First-principles data

r2SCAN with the gap of HSE06, with independent particles predicts that Cs4PrDy2BiS8 [C2/m] has a thin-film extinction coefficient (k) at λ = 193 nm of 1.12 and a 193 nm refractive index (RI) of the film of 2.20.
hybrid DFT (HSE06) predicts that CaSnSe$_2$ [R$\bar{3}$m, No. 166] has a calculated bandgap energy of 1.44 eV.
DFT (r2SCAN) gives KRuO$_3$ [Pm$\bar{3}$m, No. 221] a B$_0$ of 188 GPa.
DFT (r2SCAN) gives TiTaIrPtGe2 [Pmc21] (remark: without scattering by electrons; metallic, and in good metals electrons carry most of the heat; the lattice part leaves out scattering by electrons, so may be too high) an a-axis lattice thermal conductivity at 300 K (r2SCAN, phonon BTE) of 4.92 W m-1 K-1, a κ$_{lat}$,b (300 K, BTE, r2SCAN) of 4.91 W m-1 K-1, a c-axis lattice thermal conductivity at 300 K from the Boltzmann transport equation with r2SCAN of 5.35 W m-1 K-1, a direction-averaged phonon thermal conductivity of the isotopically pure crystal at 300 K from the Boltzmann transport equation with r2SCAN of 5.10 W m-1 K-1 and a phonon thermal conductivity κ$_{ph}$ in the direction where it is highest, from the Boltzmann equation with r2SCAN at 300 K of 5.35 W m-1 K-1.
r2SCAN+U gives Cu$_3$CoRh$_2$O$_6$ [C2/m, No. 12] an enthalpy of formation of -0.93 eV per atom.
hybrid DFT (HSE06) gives beta-AgBiSe$_2$ a calculated smallest direct gap of 1.37 eV and a calculated electronic band gap E$_g$ with SOC included of 0.36 eV. Experiment gives AgBiSe2 (P-3m1) a band gap of 0.6 eV (at an unstated temperature).
DFT (r2SCAN) gives ordered PaGe$_{0.5}$Si$_{2.5}$ [P4/mmm, No. 123] an enthalpy of formation of -0.34 eV per atom.
hybrid DFT (HSE06) predicts that TiSn$_5$O$_{12}$ [P$\bar{4}$2$_1$m, No. 113] has a mass density of 6.55 g/cm³ and a decomposition energy ΔE$_d$ (compound minus competing phases) of 20 meV per atom.
DFT (r2SCAN) predicts that K$_3$LiGeO$_4$ [Pbca, No. 61] has an average volume per atom of 16.3 A^3/atom.
DFT (r2SCAN) gives Au2InGa3 [P-4m2] an average volume per atom of 20.2 A^3/atom.
DFT (r2SCAN) gives a Cs$_6$CdIn$_6$Sn$_6$(02$\bar{2}$1) slab [R$\bar{3}$, No. 148] a surface energy σ of 0.20 J m⁻².
HSEsol predicts that Ca$_2$Al$_3$O$_6$ [I$\bar{4}$3m, No. 217] has an average volume per atom of 16.3 A^3/atom.
r2SCANh predicts that YMg5Al9C10 [P1] has a magnetic moment per atom of 0.00 Bohr magnetons per atom.
DFT (r2SCAN) gives CsFe$_4$Se$_4$ [Amm2, No. 38] a magnetic moment per atom of 0.00 Bohr magnetons per atom.
r2SCAN+rVV10 predicts that LiGe$_3$N$_4$ [Pca2$_1$, No. 29] has a G-modulus of 87 GPa and an elastic modulus (E) of 213 GPa.
isotropic Eliashberg theory in r2SCAN gives TiV$_2$C$_3$ [Immm, No. 71] (spin-orbit: if heavy) an isotropic Migdal–Eliashberg critical temperature of 9.0 K.
Boltzmann equation in the hybrid HSE06 gives CuO [Pbam] (temperature: 300) (remark: without scattering by spins) a mean phonon thermal conductivity at 300 K from Boltzmann transport with the HSE06 hybrid functional of 28.69 W m-1 K-1, a lowest principal lattice thermal conductivity (LTC) at 300 K from an HSE06 phonon BTE calculation of 13.19 W m-1 K-1 and a lattice thermal conductivity anisotropy ratio κ$_{max}$/κ$_{min}$ at 300 K (BTE, HSE06) of 4.29. In the lab, CuO (C2/c) shows a thermal conductivity of 17.7 W/(m K) (ceramic, 310.9 K).
DD-RSH-CAM with spin-orbit coupling predicts that NaSbTe$_2$ [Fd$\bar{3}$m, No. 227] has a calculated minimum direct energy gap less the fundamental gap with the dielectric-dependent range-separated hybrid DD-RSH-CAM of 0.15 eV.
Boltzmann equation in r2SCAN, with Te's mass set to 74.9 predicts that BeB38As38Te [P3] (temperature: 300, mass of: Te, mass: 74.9) has a mean phonon Γ/ω at 300 K (r2SCAN BTE, atomic mass of one species altered) of 0.03 %, a r2SCAN BTE 4ph share of heat-carrying phonon scattering at T = 300 K with mass substitution on one element of 21.5 % and a mean free path above which phonons carry half of the heat at 300 K (Boltzmann transport equation, r²SCAN, altered mass for one element) of 612.7 nm.
DFT (r2SCAN) predicts that the (110) surface of LuYNiRh [F-43m] (no spin) has an E$_{vac}$ − E$_F$ of 3.45 eV.
DFT (r2SCAN) gives cubic perovskite CsAuBr₃ a difference in %R between polarizations (λ = 633 nm) of 0 points.
r2SCAN+rVV10 predicts that SnS$_2$ [Fd$\bar{3}$m, No. 227] has a calculated bandgap energy of 1.46 eV. Experiment gives SnS2 (CdI2 type, berndtite, P-3m1) a band gap of 2.2 eV.
r2SCAN, of the electrons alone, at long wavelengths predicts that La2TiNbO3N3 [R3] has a birefringence of 0.416 and an optical refractive index of 2.935.
a learned potential, on a structure that the potential relaxed and DFT didn't predicts that Ge4Re3Se3 [Im-3m] has a volume of the MLFF-optimized structure without DFT optimization of 16.97 A^3/atom, a formation energy from a machine-learning potential on its own relaxed structure without DFT relaxation of -0.072 eV per atom and an energy relative to competing phases from a machine-learning potential, on a geometry optimized with the potential but not with DFT of 143 meV per atom.